Computed values

Crystal & Space group & measured & Functional & V/N [Å³/atom] \\
\hline
MgSc$_2$SnO$_6$ & P$\bar{3}$m1, No. 164 & - & hybrid DFT (HSE06) & 12.3 \\
Ag3PtAlGa & Pm & - & DFT (PBEsol) & 15.8 \\
SrNiH$_6$ & R$\bar{3}$m, No. 166 & - & r2SCAN+rVV10 & 9.2 \\
Sc5PBi4 & Immm & - & PET-OMat-S (machine-learned potential) & 25.6 \\
NbVMoSi$_2$ & Cmmm, No. 65 & - & DFT (PBEsol) & 14.2 \\
Fe$_2$Pt$_4$Ni$_3$ & C2/m, No. 12 & - & DFT (r2SCAN) & 13.2 \\
Mn$_4$Rh$_8$AlSi$_3$ & Pm$\bar{3}$m, No. 221 & - & DFT (PBEsol) & 13.0 \\
Pb$_3$Sn$_2$S$_3$TeSe & Cm, No. 8 & - & DFT (PBEsol) & 26.8 \\
zircon (ZrSiO$_4$) & - & volume 10.94 Å³/atom (diffraction) & MACE-MPA-0+D3(BJ) (machine-learned potential) & 11.2 \\
Sc$_2$Ir$_3$Zn & P$\bar{3}$m1, No. 164 & - & PET-OMat-S (machine-learned potential) & 15.9 \\
Al$_3$GaSb$_3$As & R3m, No. 160 & - & DFT-LDA & 26.6 \\
LuPd$_3$Au & Cm, No. 8 & - & PET-OMat-S (machine-learned potential) & 17.3 \\
Ir$_4$Zn$_5$ & I4/mmm, No. 139 & - & PET-OMat-S (machine-learned potential) & 14.2 \\
Al2SiS & I-42d & - & DFT (PBEsol) & 21.5 \\
PdNi$_5$ & P$\bar{6}$m2, No. 187 & - & EAM (force field) & 11.8 \\
CaIrAu & Imma, No. 74 & - & DFT (PBEsol) & 18.9 \\
beta-MoGe$_2$ & - & MoGe2 (Pnma): volume 15.65 Å³/atom (diffraction) & SevenNet-l3i5 (machine-learned potential) & 15.4 \\
GdSn2 & Cmcm & - & DFT (PBEsol) & 25.6 \\
Na$_2$LiMoO$_3$F$_3$ & R3, No. 146 & - & PBEsol0 & 12.1 \\
AgAl$_4$InSe$_8$ & P$\bar{4}$2m, No. 111 & - & DFT (r2SCAN) & 25.7 \\
Zn$_2$Cd$_3$SeTe$_4$ & P1, No. 1 & - & PET-MAD-S 1.6 (machine-learned potential) & 31.1 \\
YZr$_2$Zn & P4mm, No. 99 & - & DFT (r2SCAN) & 23.1 \\
FeCoPt$_4$Ni$_3$ & Cm, No. 8 & - & PET-OMat-S (machine-learned potential) & 13.0 \\
BaCuAs & P$\bar{6}$m2, No. 187 & - & hybrid DFT (HSE06) & 25.2 \\
MgHg$_2$Zn$_2$Te$_5$ & R3m, No. 160 & - & hybrid DFT (HSE06) & 32.4 \\
Ga$_5$PAs$_4$ & Imm2, No. 44 & - & DFT (PBEsol) & 22.1 \\
Rh$_2$AgSi & P4/mmm, No. 123 & - & DFT (r2SCAN) & 14.1 \\
Ti$_2$Pd$_3$ & Cmcm, No. 63 & volume 15.33 Å³/atom (diffraction) & DFT (r2SCAN) & 15.4 \\
La$_4$Pd$_3$PtP$_2$As$_2$O$_4$ & Fmm2, No. 42 & - & DFT (PBEsol) & 17.7 \\
BaPtZn & P6$_3$/mmc, No. 194 & - & DFT (r2SCAN) & 26.1 \\
Ca$_2$Ir$_2$Ga & Immm, No. 71 & - & PET-OMAD-S (machine-learned potential) & 19.9 \\
Y2BiPS2 & P-4m2 & - & DFT (r2SCAN) & 22.3 \\